First-principles data

ZnCa2Si2O7 (P-421m) was studied in PBE, where its electronic contribution to the dielectric constant equals 3.04.
calcium metatantalate (Pnma) was studied in r²SCAN+D3, where its electronic contribution to the dielectric constant equals 4.57.
Within RPBE, Na2MoO4 (Fd-3m) is found to have an electronic contribution to the dielectric constant of 2.76.
Within r2SCAN, α-BiBO (C2) (geometry optimized at the r²SCAN-D4 level) is found to have an electronic contribution to the dielectric constant of 3.39. In the lab, it shows an electronic permittivity of 2.9 (monoclinic, single crystal, along b, 300 K, polarized IR reflectivity).
Within r²SCAN+rVV10 with independent particles and r²SCAN+rVV10's gap, AgGaTe2 (I-42d) (on the r2SCAN+rVV10 structure) is found to have an electronic contribution to the dielectric constant of 10.4. In the lab, AgGaTe2 (I-42d) shows an electronic permittivity of 11 (along c, 300 K).
monoclinic double perovskite strontium yttrium niobate was studied in r2SCAN, where its electronic contribution to the dielectric constant equals 4.22.
7M weberite calcium pyrotantalate (geometry optimized at the r²SCAN-D4 level) was studied in r2SCAN, where its electronic contribution to the dielectric constant equals 4.30.
cubic KTO (at the r2SCAN geometry) was studied in r²SCAN with independent particles and HSE06's gap, where its electronic contribution to the dielectric constant equals 4.45. When it is measured, the electronic permittivity is 4.592.
Within RPBE, CuTm2BaO5 (Pnma) is found to have an electronic contribution to the dielectric constant of 6.13.
Within r2SCAN, tetragonal scheelite BVO (I41/a) (geometry optimized at the r²SCAN-D4 level) is found to have an electronic contribution to the dielectric constant of 6.49.
Within r²SCAN+D3, trigonal Se (P3221) is found to have an electronic contribution to the dielectric constant of 10.2. Measurements on it find an electronic permittivity of 11.6 (gray (trigonal), along c, high frequency).
Within r²SCAN+D3, α-potassium nitrate is found to have an electronic contribution to the dielectric constant of 2.11.
Within HSE06+D3, eskolaite (chromium(III) oxide) is found to have an electronic contribution to the dielectric constant of 5.26. Measurements on it find an electronic permittivity of 6.5 (from n squared).
huebnerite manganese(II) tungstate (r2SCAN+U relaxed structure) was studied in HSE06 (remark: on the structure from r²SCAN+U), where its electronic contribution to the dielectric constant equals 4.71. Experimentally, MnWO4 (P2/c) has an electronic permittivity of 5.48 (monoclinic wolframite-type, single crystal, along b, 10 K, polarized infrared reflectivity).
cubic lithium iodide (r2SCAN+rVV10 optimized structure) was studied in r²SCAN+rVV10 with independent particles and HSE06's gap, where its electronic contribution to the dielectric constant equals 4.11. In experiments on LiI (Fm-3m), the electronic permittivity is 3.8.
ordered chalcopyrite zinc tin phosphide was studied in B3LYP, where its electronic contribution to the dielectric constant equals 10.1. In experiments on it, the electronic permittivity is 8.08 (chalcopyrite, 300 K).
NbTbBa2O6 (I4/m) was studied in revPBE+D3, where its electronic contribution to the dielectric constant equals 4.82.
rock-salt calcium sulphide (Fm-3m) was studied in r²SCAN0, where its electronic contribution to the dielectric constant equals 4.22.
strontium nitrate (Pa-3) was studied in PBE+D3, where its electronic contribution to the dielectric constant equals 2.55. As measured, it has an electronic permittivity of 2.46.
Within HSE06, InBr (Cmcm) is found to have an electronic contribution to the dielectric constant of 6.06. Experimentally, InBr (Cmcm) has an electronic permittivity of 6.5.
cubic double perovskite barium zinc tungstate was studied in r2SCAN, where its electronic contribution to the dielectric constant equals 4.57.
LiIO3 (P63) was studied in BLYP, where its electronic contribution to the dielectric constant equals 3.40. As measured, it has an electronic permittivity of 3.61 (in the basal plane, measured optical dielectric tensor).
praseodymium calcium oxyborate (Cm) was studied in B3LYP, where its electronic contribution to the dielectric constant equals 2.89.
strontium gallate (P21/c) was studied in BLYP, where its electronic contribution to the dielectric constant equals 3.35.